{"compound": "Ta2Ni", "space_group": "Fmmm", "expt.": "Ta2Ni (I4/mcm): volume = 15.55 Å³/atom (diffraction)", "method": "DFT (r2SCAN)", "average volume per atom [Å3/atom]": 15.4}